DFT results

Crystal, Symmetry, Case, measured, Theory, Remark, Result
CuGeO3, C2/m, -, CuGeO3 (Pmma): density 5.1 g/cm³ (300 K), r²SCAN+U+rVV10, -, calculated density 5.40 g/cc; E_hull (compound itself excluded from the hull) 51 meV per atom
Ba5In4Sn4Br2, R-3m, -, -, r²SCAN+rVV10, -, cell volume per atom 35 Å³ per atom
orthorhombic Hf2CdCaO6, Pmc21, (0 1 0) face, -, the study of adsorption in HSE06+D4 (starting from r²SCAN's structures), -, adsorption energy ΔE_F calculated with HSE06+D4 0.69 eV
monoclinic CdLa2As4, P21, -, -, r2SCAN meta-GGA, -, net magnetization 0.0 μ_B/atom
monoclinic Ga2Cu2Li4Cs4Se5S3, P2, -, -, a fit to the RPA's screening (on r²SCAN's bands), -, range-separation parameter 1.20 Å⁻¹
tetragonal Al2Ga4MnTa, P-4m2, -, -, r2SCAN meta-GGA, -, E_f -0.2 eV/atom
ScGe, Cmcm, dilute Ga solute, -, r2SCAN meta-GGA, -, dilute heat of solution of Ga 0.16 eV; ΔH_sol(Ga) at saturation 0.40 eV; ΔV per Ga atom 2.1 Å³; ΔH_sol(saturation) − ΔH_sol(elemental reference) 0.24 eV
orthorhombic Y2SiO4Se, Pbcm, -, -, HSE06 hybrid DFT, -, cell volume per atom 14 Å³ per atom
hexagonal Sn5Nb3Cs, P6/mmm, (0001) face, -, r²SCAN+rVV10, -, workfunction 3.2 eV
monoclinic ThCeLa2N4, P2/m, -, -, r2SCAN meta-GGA, -, E_f -1.7 eV/atom
CoTeSe, P21/c, -, -, r2SCAN meta-GGA, -, E_f -0.2 eV/atom
orthorhombic Sn6NiLu2, Cmmm, "(1 5 1) face, ISPIN = 1", -, r2SCAN meta-GGA, -, workfunction 4.2 eV
orthorhombic Sc2BaTe4, Pnma, -, -, "an optimally tuned hybrid (PBE-based, with a spin-orbit correction)", -, computed direct–fundamental bandgap difference (optimally tuned hybrid functional) 0.00 eV
orthorhombic ZnFe4C2, Pnma, -, -, r2SCAN meta-GGA, the magnetic order is undecided, net magnetization 0.0 μ_B/atom
triclinic Ni11Mg6CuO18, P-1, (0 0 1) face, -, r²SCAN+U, -, surface formation energy 2.4 J/m2
orthorhombic Al2MnB, Pmmm, -, -, r2SCAN meta-GGA, -, "largest local moment 2.16 Bohr magnetons; saturation magnetic polarisation J_s 0.00 T; abs(P(E_F)) 0.00 %; lowest energy among non-FM spin configurations, referenced to FM -77 meV per magnetic atom"
orthorhombic Hg2MgS3, Imm2, -, -, r²SCAN+rVV10, -, computed VBM–CBM gap 0.9 eV
monoclinic TiZr5O12, Pc, -, -, r²SCAN+rVV10, -, computed VBM–CBM gap 3.4 eV
monoclinic RbCsSiTe3, P21/c, -, -, r²SCAN+rVV10, -, modulus of rigidity 5 GPa; tensile modulus 13 GPa
HgBeTe2, P-4m2, -, -, r2SCAN meta-GGA, -, cell volume per atom 29 Å³ per atom
orthorhombic CoCaB2, Pnma, -, -, r2SCAN meta-GGA, -, net magnetization 0.2 μ_B/atom
orthorhombic-I hafnium(IV) oxide, Pbca, -, "bulk modulus 220 GPa (at room temperature, by x-ray diffraction under pressure)", r2SCAN meta-GGA, -, bulk elastic modulus 240 GPa
L10 manganese aluminum, -, "(0 0 1) face, slab: large", -, RPBE, -, DFT (RPBE) adsorption energy for H* -0.43 eV; DFT (RPBE) adsorption energy for N* -1.15 eV; hydrogen adsorption energy minus nitrogen adsorption energy calculated with the RPBE functional 0.72 eV
delafossite RhCuO2, -, -, -, r2SCAN meta-GGA, -, net magnetization 0.0 μ_B/atom